| Formula | Space group | System | Functional | Calculated smallest direct gap [eV] | expt. |
|---|---|---|---|---|---|
| TiZr2S6 | #12 | sheet, 1 layer | HISS | 2.014 | - |
| PbAg2Br4 | #12 | - | GGA-PBEsol | 2.423 | - |
| germanium(II) oxide (GeO) | #44 | sheet, 2 layers | HSE | 3.555 | - |
| KTe | P63/mmc | (11-20) surface, 5.6 Å film | HSE | 1.859 | - |
| NbNaK2Se4 | #121 | (100)-oriented surface, 4.0 Å film | HSE | 2.758 | - |
| Al3InAs4 | #156 | (11-20)-oriented surface, 8.2 Å film | N12-SX | 2.348 | - |
| Al3GaBAs5 | #44 | (100)-oriented surface, 7.7 Å film | HSE12s | 1.467 | - |
| Bi2AlGa | #122 | (110)-oriented surface, 4.5 Å film | MS-B86bl | 1.220 | - |
| MgHgTe2 | Pmn21 | (100) surface, 6.9 Å film | HISS+SOC | 2.360 | - |
| SrNbNO2 | I4cm | - | GGA-PBEsol | 1.223 | SrNbNO2 (alloy, I4/mcm): band gap = 1.9 eV (optical absorption edge) |
| CdBaO2 | #62 | - | optB88-vdW | 1.131 | - |
| Cs3H2F | #139 | (110)-oriented surface, 9.2 Å film | HSE | 3.512 | - |